Calculated properties

| formula | space group | system | method | remark | result | lab value |
|---|---|---|---|---|---|---|
| Sc3In2N5 | I4/mmm | +0.5% biaxial strain in the (001) plane | r2SCAN+D3(BJ) | - | lowest ω_opt(Γ) (< 0 if imaginary) 112.6 cm^-1 | - |
| tetragonal Ti3Ta2Ru4Cu | P4mm | - | PBEsol | - | lattice constant a 3.055 Å; c lattice constant 15.62 Å; theoretical density 11.09 g/cm3; average nearest-neighbour interatomic distance 2.642 Å | - |
| tetragonal NiCu2Hg | P4/mmm | - | PW91 | - | V/N 14 Å^3/atom | - |
| monoclinic CoNiSi4 | C2/m | biaxially strained by +3% in the (001) plane | LDA | - | V/N 13 Å^3/atom | - |
| cubic YGa3 | Pm-3m | - | PET-OMAD-S (machine-learned potential) | - | V/N 19 Å^3/atom | - |
| rhombohedral CdSnSSe | R3m | - | PBEsol | - | formation energy per atom -0.5 eV per atom | - |
| GaAlAs2 | P3m1 | - | PET-MAD-S 1.6 (machine-learned potential) | - | polycrystalline shear modulus in the Voigt-Reuss-Hill approximation 39.99 GPa; modulus of elasticity (Hill average) 100.1 GPa; C11 126.3 GPa; C12 44.19 GPa; C13 29.26 GPa; C33 146.2 GPa | - |
| tetragonal Mo3Co | P4/mmm | same cell size and shape as Fe3Co | PBEsol | - | magnetization M 0.2 μ_B/atom | - |
| 8H-carborundum | - | biaxially strained by -0.75% in the (0001) plane | PBE+D3(BJ) | - | computed band-gap energy 2.0 eV | unstrained SiC (8H, P63mc): band gap 2.86 eV (indirect, exciton gap) |
| orthorhombic Ag3In3SnSb | Pmm2 | - | MACE-MPA-0 (machine-learned potential) | - | formation energy per atom 0.1 eV per atom | - |
| NbP | P-6m2 | - | PW91 | - | density of states within about 0.2 eV of the Fermi energy 0.266 states/eV per atom | - |
| monoclinic ZrHf3Si8 | Cm | - | PBEsol | - | computed band-gap energy 0.0 eV | - |
| BaPd2Bi2 | P4/mmm | - | rev-vdW-DF2 | - | formation energy per atom -0.4 eV per atom | - |
| rhombohedral Hf5C2Ge2Sn | R3m | - | PBEsol | - | computed band-gap energy 0.0 eV | - |
| monoclinic ScAlN2 | C2/m | biaxially strained by +2% in the (001) plane | CHGNet 0.3.0 (machine-learned potential) | - | strain-induced change in total energy 8.169 meV per atom; average in-plane stress (tensile positive) 6.297 GPa | - |
| tetragonal Cd3Hg2Se5 | I-4m2 | -3.6% (110) biaxial strain, out-of-plane dimension fixed | PBEsol | - | average nearest-neighbour interatomic distance 2.580 Å; shortest Se–neighbor distance in the first coordination shell 2.575 Å; d_max from Se to its first coordination shell 2.597 Å | - |
| orthorhombic stannous selenide (SnSe) | Cmcm | under uniaxial strain of -1% in the [100] direction | vdW-DF-C09 | doubtful: the gap is so narrow that the bands may be inverted | electron band mass 0.19 mₑ | - |
| trigonal Cu2AsCl | P3m1 | biaxially strained by +1% in the (0001) plane | MACE-MPA-0 (machine-learned potential) | - | strain-induced change in total energy 0.658 meV per atom; average in-plane stress (tensile positive) 0.578 GPa | - |
| orthorhombic GeZrO3 | Amm2 | same cell size and shape as GeSnO3 | HSE06@PBE | - | computed band-gap energy 3.5 eV | - |
| B4N3As | Pmm2 | -0.5% biaxial strain in the (100) plane | GFN1-xTB (tight binding) | - | V/N 8 Å^3/atom | - |
| tetragonal Ba2ZrSnO6 | P4/mmm | - | LDA | - | computed band-gap energy 1.7 eV | BaZr0.5Sn0.5O3 (alloy, Pm-3m): band gap 4.2 eV (UV-vis diffuse reflectance at room temperature) |
| orthorhombic Cu5NiSn2 | Amm2 | - | LDA | - | V/N 13 Å^3/atom | - |
| trigonal germanium carbide (GeC) | P3m1 | biaxially strained by -4.5% in the (0001) plane | MACE-MPA-0 (machine-learned potential) | - | lowest ω_opt(Γ) (< 0 if imaginary) 90.02 cm^-1 | - |
| α-quartz silicon(IV) oxide | P3221 | - | PBE0@PBE | - | computed band-gap energy 8.3 eV | band gap 9.0 eV (quartz, approximate) |